DFT results

[GGA-PBE] CoGe2Ni(010) [No. 26], 5.9 Å film: work function = 4.35 eV
[DFT-LDA] IrSn2(111) [No. 225], 3.7 Å film: work function = 4.42 eV
[PBE+U+D3(BJ)] CuF4In(100) [No. 12], 6.9 Å film: work function = 5.80 eV
[GGA-PBE] GaAl4N5 [C2/m], (100) surface, 16.8 Å film: work function = 5.08 eV
[GGA-PBEsol] CoHfSi(110) [No. 216], 6.1 Å film: work function = 4.08 eV
[r²SCAN] TaMoC2 [Imm2], (100) surface, 7.4 Å film: work function = 4.07 eV
[GGA-PBEsol] PdNi, (110) film, about 9 Å thick ({100} on the underlying cubic axes), with Ru for the outermost Pd: work function = 5.04 eV
[r²SCAN] SiTi, slab model of the (100) surface, about 11 Å thick, with Hf for the outermost Ti: work function = 3.48 eV
[GGA-PBE] 4H-Ge(0001) [No. 194], 20.0 Å film, hydrogen-capped: work function = 4.33 eV
[GGA-PBE] C, 2D form (remark: doubtful): work function = 4.26 eV
[GGA-PBE] FeCoN [Pmn21], (100) surface, 4.2 Å film: work function = 4.53 eV
[DFT-LDA] CNV2(110) [No. 123], 8.3 Å film: work function = 4.47 eV
[GGA-PBE] GeLaPt(110) [No. 109], 7.6 Å film: work function = 3.54 eV
[GGA-PBEsol] TaNbC2 [P4/mmm], (110) surface, 4.4 Å film: work function = 3.43 eV
[WC] In(001) [No. 220], 9.0 Å film: work function = 3.85 eV; vs expt.: In (I4/mmm): work function = 4.09 eV (polycrystal, photoelectric effect)
[revPBE] GaIn2Se4, V_In^{0} defect (4-fold site) in a sheet, 28-atom cell (remark: doubtful): work function = 4.91 eV
[r²SCAN] NiAg3, (111) film, about 9 Å thick: work function = 4.57 eV
[DFT-LDA] TiSiGe [C2/m], (100) surface, 6.9 Å film: work function = 4.36 eV
[GGA-PBEsol] Ni2Au3Al3 [P4mm], (110) surface, 4.6 Å film: work function = 4.72 eV
[GGA-PBE] D023 HfAl3 [I4/mmm], (100) surface, 5.9 Å film: work function = 4.40 eV
[GGA-PBEsol] Ge2MoSi4W2(100) [No. 42], 6.9 Å film: work function = 4.39 eV
[GGA-PBEsol] B1 LuS(001), 13.3 Å film: work function = 2.53 eV
[GGA-PBE] body-centered cubic Mo(111), 9.9 Å film: work function = 4.00 eV; vs expt.: work function = 4.32 eV (bcc, (111) face, mean of 3 values, photoemission)
[vdW-DF-cx] ZrTa2C3 [P-3m1], (10-10) surface, 8.3 Å film: work function = 4.14 eV
[GGA-PBE] rutile O2Ru(100), 8.9 Å film: work function = 5.66 eV; vs expt.: O2Ru (P42/mnm): work function = 4.9 eV
[DFT-LDA] AgAu5, slab model of the (110) surface, about 8 Å thick ({210} on the underlying cubic axes): work function = 5.10 eV
[PW91] PtSiTi(010) [No. 62], 3.8 Å film: work function = 4.48 eV
[GGA-PBE] Cu5Ni(010) [No. 12], 3.6 Å film: work function = 4.79 eV
[r²SCAN] CoRh(11-20) [No. 166], 7.8 Å film: work function = 4.39 eV
[GGA-PBEsol] YTh3 [Pm-3m], (111) surface, 5.7 Å film: work function = 3.60 eV
[PW91] ordered Hf0.5Zr0.5(11-20) [No. 187], 7.9 Å film: work function = 3.14 eV
[DFT-LDA] AsFeNa(100) [No. 129], 7.7 Å film (remark: doubtful): work function = 3.33 eV; vs expt.: AsFeNa (P4/nmm): work function = 2.45 eV (on the (001) face, by laser photoemission, on a cleaved crystal)